Calculated properties

We ran HSE on Y₂S₃ [Pnma] and found that its calculated VBM–CBM gap is 1.4 eV. In experiments on Y2S3 (monoclinic, P21/m), the band gap is 2.58 eV.

When HfLi₂Br₆ [P-31m] is calculated with HSE, the calculated VBM–CBM gap is 4.3 eV.

When BeYB₄ [Cmmm] is calculated with r²SCAN, the calculated VBM–CBM gap is 0.0 eV.

We ran r²SCAN on Pb2FeCl2F4 [I4/mmm] and found that its calculated VBM–CBM gap is 0.0 eV.

When SO₃I₂Cl [P-1] is calculated with HSE06+D3, the calculated VBM–CBM gap is 1.4 eV.

We ran HSE06+D3 on C₇H₁₂N₂Cl₂ [Cmcm] and found that its calculated VBM–CBM gap is 4.8 eV.

When KCsS [P4/nmm] is calculated with HSEsol, the calculated VBM–CBM gap is 3.3 eV.

We ran r2SCAN+U on WNiBa₂O₆ [I4/mmm] (nonmagnetic calculation) and found that its calculated VBM–CBM gap is 1.4 eV. Experiment gives WNiBa2O6 (Fm-3m) a band gap of 3.2 eV (powder, UV-visible diffuse reflectance).

When VNa₄O₄Cl [I-4] is calculated with GGA-PBE, the calculated VBM–CBM gap is 4.0 eV.

We ran r2SCANh on Ho₂CaS₄ [Pnma] (remark: 4f levels left out) and found that its calculated VBM–CBM gap is 2.5 eV.

We ran HSE on Li₂CO₃ [Cm] and found that its calculated VBM–CBM gap is 6.9 eV. Measurements on Li2CO3 (C2/c) find an optical gap of 7.5 eV (roughly, between 7.1 and 7.6 eV by the onset's assumed shape, at 295 K, by reflection electron energy loss spectroscopy).

We ran HSEsol on BiCsCl₆ [F-43m] and found that its calculated VBM–CBM gap is 1.9 eV.

We ran r2SCAN+rVV10 on SnPtI₆ [R3] and found that its calculated VBM–CBM gap is 0.6 eV.

When BiBa₂Rb₂I₃ [R-3m] is calculated with an optimally tuned hybrid with spin-orbit coupling, the calculated VBM–CBM gap is 1.9 eV.

We ran r2SCAN+rVV10 on Cs2TlWBr6 [Fm-3m] and found that its calculated VBM–CBM gap is 2.1 eV.

When Ni₂Co₉Fe₆Y₂ [R-3m] is calculated with r²SCAN, the calculated VBM–CBM gap is 0.0 eV.

When HgBiO₂Br [C2/c] is calculated with DD-r2SCANH with spin-orbit coupling, the calculated VBM–CBM gap is 3.2 eV.

We ran HSE on Ti₂HfN₃I₃ [Pmmn] and found that its calculated VBM–CBM gap is 1.1 eV.

When Ti3W5Cu6 [P4/mmm] is calculated with GGA-PBE, the calculated VBM–CBM gap is 0.0 eV.

We ran DD-r2SCANH with spin-orbit coupling on Si₄As₂S₁₁ [C2] and found that its calculated VBM–CBM gap is 5.2 eV.

When PbLiIF₂ [P4mm] is calculated with HSE, the calculated VBM–CBM gap is 3.8 eV.

When HfRb₂I₆ [Fm-3m] is calculated with HSE, the calculated VBM–CBM gap is 3.0 eV.

We ran HSE on CdI2-type VI₂ [P-3m1] and found that its calculated VBM–CBM gap is 3.8 eV.

We ran r2SCAN+U on CoSr₂TlO₅ [P4/mmm] and found that its calculated VBM–CBM gap is 0.2 eV.

When AcBr₃ [P6₃/m] is calculated with r2SCAN+rVV10, the calculated VBM–CBM gap is 4.6 eV.

When CsCuO2 [Cmcm] is calculated with GGA-PBE, the calculated VBM–CBM gap is 0.9 eV.

We ran r²SCAN on D024 Pt₃Ti and found that its calculated VBM–CBM gap is 0.0 eV.

We ran HSE06+D3 on GaLiI₄ [P2₁/c] and found that its calculated VBM–CBM gap is 3.3 eV.

We ran GW (G0W0 from r2SCAN) on ZnLiPS₄ [P-42c] (start: r²SCAN) and found that its calculated VBM–CBM gap is 4.5 eV. When ZnLiPS4 (I-4) is measured, the band gap is 3.38 eV (powder, optical gap).

We ran HSE on S₈O [P-1] and found that its calculated VBM–CBM gap is 2.8 eV.

When Ba₂LiNaAs₂ [Ibam] is calculated with r²SCAN, the calculated VBM–CBM gap is 0.7 eV.

We ran r2SCAN+rVV10 on Bi3InSn2Se8 [C2/m] and found that its calculated VBM–CBM gap is 0.5 eV.